Calculations on monoclinic AuCl$_{3}$Rb (space group P2$_{1}$/c) with r2SCAN+rVV10 yield a V/N of 28.5 Å^3/atom.

With DFT (r2SCAN), we obtain for tetragonal MoO$_{8}$Zr$_{3}$ (space group I$\bar{4}$2m) a formation energy from the elements of -3.25 eV/atom.

Calculations on cubic BeCu$_{2}$Sc (space group Fm$\bar{3}$m) with DFT (r2SCAN) yield a formation energy from the elements of -0.10 eV/atom.

Calculations on orthorhombic BaCu$_{3}$InS$_{4}$ (space group Ama2) with DFT (r2SCAN) yield a formation energy from the elements of -0.90 eV/atom.

Calculations on orthorhombic MnSc$_{2}$Se$_{4}$ (space group Cmmm) with r2SCAN+rVV10 yield a V/N of 22.2 Å^3/atom.

Calculations on cubic Au$_{2}$GdMg (space group Fm$\bar{3}$m) with DFT (r2SCAN) yield a formation energy from the elements of -0.76 eV/atom.

With G0W0@r2SCAN, we obtain for calcite-type magnesium carbonate (start: r²SCAN) a lowest direct r2SCAN+G0W0 bandgap of 9.59 eV and an E$_{g}$,dir − E$_{g}$ (G0W0 on r2SCAN) of 0.45 eV.

Calculations on LiMnO2 (space group Pmmn) with r2SCAN+U+rVV10 yield a V/N of 9.1 Å^3/atom. When it is measured, the volume is 9.23 Å³/atom (diffraction).